formula  symmetry  case  theory  mean atomic volume [Å³ per atom]  lab value
NiSi2  Fm-3m  -1.2% biaxial strain in the (001) plane  DFT-LDA  13  unstrained NiSi2 (Fm-3m): volume 13.17 Å³/atom (diffraction)